Li3Ga2AlO6 [C2/m] / WC / volume: 8.8 Å³ per atom
Sb3GaSe4Te2 [Cm] / rev-vdW-DF2 / volume: 27.8 Å³ per atom
ordered Ga0.5Al0.5P [R3m] / PET-OMat-S (machine-learned potential) / volume: 20.9 Å³ per atom
Au2AgSn [Cmcm] / PET-MAD-S 1.6 (machine-learned potential) / volume: 19.5 Å³ per atom
W2Mo [C2/m] / DFT (PBE) / volume: 16.0 Å³ per atom
Cr6Cu2CN [Fm-3m] / DFT (PBEsol) / volume: 10.6 Å³ per atom
IrTeSe [Cm] / DFT (PBE) / volume: 22.3 Å³ per atom
Ta2WNb2MoC3N3 [Cm] / PET-OMat-S (machine-learned potential) / volume: 10.7 Å³ per atom
B2PSb [P3m1] / DFT (PBE) / volume: 14.9 Å³ per atom
ordered ZnTe0.25Se0.75 [P-43m] / MACE-MPA-0 (machine-learned potential) / volume: 25.3 Å³ per atom
NbW3Se3S5 [Pm] / rev-vdW-DF2 / volume: 19.4 Å³ per atom
Bi2Te2Se [R-3m] / PBE+D3(BJ) / volume: 31.6 Å³ per atom
MnZnO2 [P-6m2] / rigid-ion Morse (force field) (remark: not the ground state) / volume: 11.9 Å³ per atom
Nb2SnS [Imm2] / DFT (PBE) / volume: 18.8 Å³ per atom
Li3Cd3Ag6Sn4 [Cm] / PET-MAD-S 1.6 (machine-learned potential) / volume: 19.4 Å³ per atom
ordered Pd2Ge0.5Si0.5 [C2/m] / DFT (PBEsol) / volume: 15.6 Å³ per atom
Sb2Se2Te [R3m] / PET-OMat-S+D3(BJ) (machine-learned potential) / volume: 28.0 Å³ per atom; vs expt.: volume 28.79 Å³/atom (diffraction)
Sr3LaSi8 [C222] / DFT-LDA / volume: 21.4 Å³ per atom
3R-niobium(IV) sulfide / r2SCAN+rVV10 / volume: 19.6 Å³ per atom
NaLiTi4O8 [F-43m] / DFT (PBEsol) / volume: 11.0 Å³ per atom
zinc gallium telluride [C2] / r2SCAN meta-GGA / volume: 30.8 Å³ per atom
Cd3ZnTeSe3 [Amm2] / DFT (PBEsol) / volume: 28.1 Å³ per atom
NiCuAl3 [P3m1] / EAM (force field) / volume: 15.9 Å³ per atom
tantalum tetratelluride [P4/mcc] / DFT (PBE) / volume: 30.5 Å³ per atom; vs expt.: TaTe4 (P4cc): volume 28.89 Å³/atom (diffraction)
CsCl-type ZrRu / MACE-MPA-0 (machine-learned potential) / volume: 17.6 Å³ per atom; vs expt.: volume 17.21 Å³/atom (diffraction)
GaSc3O6 [R3] / DFT (PBEsol) / volume: 11.1 Å³ per atom
Sr4Sb4Bi3P [I4mm] / DFT (PBEsol) / volume: 33.3 Å³ per atom
HfMoSi [Pnma] / PET-OMAD-S (machine-learned potential) / volume: 16.2 Å³ per atom
ScGaO3 [R3c] / DFT (PBEsol) / volume: 10.6 Å³ per atom
In4AlGaAs6 [Cm] / DFT (PBEsol) / volume: 26.2 Å³ per atom
ordered Ta0.5Nb0.5W6 [Cmmm] / PET-MAD-S 1.6 (machine-learned potential) / volume: 16.2 Å³ per atom
BaSrScTaO6 [F-43m] / DFT (PBE) / volume: 14.0 Å³ per atom